When unstrained ZnO (P63mc) is measured, the highest zone-centre phonon is 551.7 cm⁻¹ (single crystal, 10 K, inelastic neutron scattering).
Q: What does MACE-MPA-0 (machine-learned potential) give for B4 zinc(II) oxide (+2.4% biaxial strain in (10-10), no Poisson relaxation) (remark: without LO-TO splitting)?
A: The maximum zone-center phonon frequency (no LO-TO splitting) is 468 cm^-1.